First-principles data

## Ir2Rh2Co (I4/mmm)
DFT (r2SCAN) results
D_calc: 16.12 g/cm^3
formation energy ΔEcp relative to the most competing phases: 47 meV/atom
cohesive energy per atom: 5.95 eV per atom
D(EF): 1.14 per eV per atom

## Ra2FeO4 (C2/m)
DFT (r2SCAN) results
remark: the crystal is unstable
reaction energy for O2 evolution: 4.10 eV per molecule

## V2La3N6 (I4/mmm)
DFT (r2SCAN) results
bulk modulus: 163 GPa

## CuPSe (C2/c)
r²SCANh results
magnetization M: 0.00 μB/atom

## MgSrSi (Pnma)
DFT (r2SCAN) results
V/N: 25.4 Å3/atom

## PtTe (R-3m)
r²SCAN+rVV10 results
D_calc: 11.26 g/cm^3
cohesive energy per atom: 4.53 eV per atom
D(EF): 0.493 per eV per atom

## TaNiP2 (Pnma)
DFT (r2SCAN) results
E_f: -0.75 eV per atom

## ScCuSe2 (P3m1)
DFT-PBE results
magnetization M: 0.00 μB/atom

## Sc2OCl (P-3m1)
r²SCAN+rVV10 results
magnetization M: 0.07 μB/atom

## AuLiSe (Fddd)
hybrid DFT (HSE06) results
computed energy band gap: 2.25 eV

## orthorhombic antiperovskite Ca3PN
r²SCANh results
magnetization M: 0.00 μB/atom

## Cr2Ti (I4/mmm)
DFT (r2SCAN) results
D_calc: 5.92 g/cm^3
formation energy ΔEcp relative to the most competing phases: 73 meV/atom
cohesive energy per atom: 3.81 eV per atom
D(EF): 0.70 per eV per atom

## CaSnN2 (P63/mmc)
DFT (r2SCAN) results
E_f: -0.56 eV per atom

## VCrLiF6 (P42nm)
DFT (r2SCAN) results
computed minimum vertical gap between the valence and conduction bands: 0.66 eV

## Fe2EuP2 (I4/mmm)
DFT-PBEsol results
f → unoccupied band transition energy within Hubbard-I: 0.3 eV

## BaAl2S4 (barium aluminum sulfide) (I-4)
DFT-PBE results
D_calc: 2.82 g/cm^3
formation energy ΔEcp relative to the most competing phases: 60 meV/atom
cohesive energy per atom: 4.45 eV per atom

## ZnHfB2O6 (P-31c)
DFT-PBE results
magnetization M: 0.00 μB/atom

## K2O2 (I41/acd)
DFT-PBE results
magnetization M: 0.00 μB/atom

## tetragonal AgCsCl2
DFT (r2SCAN) results
V/N: 31.6 Å3/atom
expt.: AgCsCl2 (Cmcm): volume = 29.84 Å³/atom (diffraction)

## Pd2HgIn (Pm-3m)
DFT (r2SCAN) results
bulk modulus: 130 GPa

## Cs2TeI4Br2 (I4/mmm)
hybrid DFT (HSE06) results
computed minimum vertical gap between the valence and conduction bands: 2.29 eV

## Ba3Sr2F10 (R-3m)
DFT (r2SCAN) results
magnetization M: 0.00 μB/atom

## Fe4SrBa3O10 (C2)
a study of an altermagnet's splitting in HSE06 (with r²SCAN's k-mesh correction) results
remark: from a coarse k-mesh
HSE06-calculated average altermagnetic (AM) splitting of opposite-spin bands: 0.037 eV

## LuLiO2 (P3m1)
DFT (r2SCAN) results
E_f: -3.12 eV per atom